Within PET-OMAD-S (machine-learned potential), CdMgSn2Pb2Te6 in C2, no. 5 is found to have a volume of 30 Å³/atom.

Within DFT-r2SCAN, Al4IrNiCo2 in Pmm2, no. 25 (remark: doubtful) is found to have a frequency of the lowest Γ-point optical mode (negative values denote imaginary frequencies) of 96.45 cm⁻¹.

SnZrMg2N4 in P2/m, no. 10 was studied in MS-PBEl, where its directionally averaged hole effective mass (harmonic mean) equals 0.756 m₀.

Within DFT-PBEsol, GaLiGeSe4 in I-4, no. 82 is found to have a Hill-averaged shear modulus GH of 16.21 GPa, a Hill-averaged Young's modulus of 40.81 GPa, an elastic stiffness c11 of 41.49 GPa, an elastic stiffness c12 of 12.71 GPa and an elastic stiffness c13 of 27.06 GPa.

MoZrSi in I4/mmm, no. 139 was studied in DFT-PBEsol (remark: without LO-TO splitting), where its highest phonon wavenumber at q = 0 (without LO–TO splitting) equals 361 cm⁻¹.

AlVBi2O6 in P4/mmm, no. 123 was studied in SevenNet-0 (machine-learned potential), where its volume equals 12 Å³/atom.

Within DFT-PBEsol, NiFe2Mn in P4/mmm, no. 123 (remark: doubtful) is found to have an orbital magnetic moment μL of the most magnetic species of 0.044 μ_B.

Ni6MnMo in P-6m2, no. 187 was studied in r²SCAN+rVV10 (remark: doubtful: it includes the strain energy of another functional's geometry), where its E_form equals -0.1 eV atom⁻¹.

BaSiO3 in P212121 (at 6 GPa) was studied in CHGNet 0.3.0 (machine-learned potential), where its volume equals 15 Å³/atom.

Ge2BiNbO6 in R3, no. 146 was studied in B1WC, where its calculated minimum direct energy gap equals 3.194 eV.

Within AM05, In4CuNi2 in R-3m, no. 166 (on the lattice of Ni2AuIn4) is found to have an electronic density of states near the Fermi level (within about 0.2 eV) of 0.516 states/eV per atom.

Within evGW@r²SCAN, beta-quartz SiO2 (+2.4% uniaxial strain along [0001], other dimensions held) is found to have a calculated minimum direct energy gap of 9.820 eV. In experiments on unstrained SiO2 (P42/mnm), the optical gap is 8.75 eV (single crystal, 290 K, optical absorption threshold).